DFT results

rev-vdW-DF2 predicts that TiTaTe4 in P-3m1 has an a-axis length of 3.714 Å, a length of lattice vector c of 13.36 Å, a mass per unit volume of 7.691 g/cm^3 and a mean nearest-neighbour distance of 2.784 Å. PBEsol gives zinc metasilicate in Ibam (+1% strain applied along the [010] axis) an a-axis length of 9.312 Å, a b of 11.03 Å, a length of lattice vector c of 5.487 Å, a mass per unit volume of 3.335 g/cm^3, a mean nearest-neighbour distance of 1.692 Å and a shortest center-to-vertex distance in the O coordination polyhedron of 1.629 Å. Measurements on unstrained ZnSiO3 (ilmenite, R-3) find a density of 5.253 g/cm³ (X-ray density, powder X-ray diffraction). PBE gives ferroelectric lithium niobate in R3c an a-axis length of 5.186 Å, a length of lattice vector c of 14.00 Å, a mass per unit volume of 4.517 g/cm^3 and a mean nearest-neighbour distance of 1.924 Å. In experiments on it, a = 5.147, c = 13.862 Å (hexagonal) and the density is 4.628 g/cm³ (ilmenite, single crystal). PBE predicts that CoAgCu₂ in P4/mmm (P = 7.5 GPa) has an a-axis length of 2.632 Å, a length of lattice vector c of 7.272 Å, a mass per unit volume of 9.687 g/cm^3, a mean nearest-neighbour distance of 2.523 Å, a shortest center-to-vertex distance in the Co coordination polyhedron of 2.486 Å and a distance from cobalt to the furthest atom in its first coordination sphere of 2.632 Å. PBE predicts that Sm₃Ni₆Ga₂ in Im3̄m has an a-axis length of 8.980 Å. Experiment gives it a = 8.978 Å. PBEsol predicts that CdHg₃Se₂Te₂ in Pm (-1.2% biaxial strain parallel to (001)) has an a-axis length of 7.646 Å, a b of 4.423 Å, a length of lattice vector c of 7.803 Å, a mass per unit volume of 7.504 g/cm^3, a mean nearest-neighbour distance of 2.685 Å and a shortest center-to-vertex distance in the Te coordination polyhedron of 2.767 Å. PBEsol predicts that InGaN₂ in Cm (+1.5% strain applied along the [001] axis) has an a-axis length of 5.802 Å, a b of 10.04 Å, a length of lattice vector c of 5.511 Å, a mass per unit volume of 6.598 g/cm^3, a mean nearest-neighbour distance of 2.001 Å and a shortest center-to-vertex distance in the N coordination polyhedron of 1.931 Å. PBEsol predicts that WCo₃ in Pmmm (non-spin-polarized) has an a-axis length of 2.556 Å, a b of 3.512 Å, a length of lattice vector c of 5.051 Å, a mass per unit volume of 13.21 g/cm^3 and a mean nearest-neighbour distance of 2.412 Å.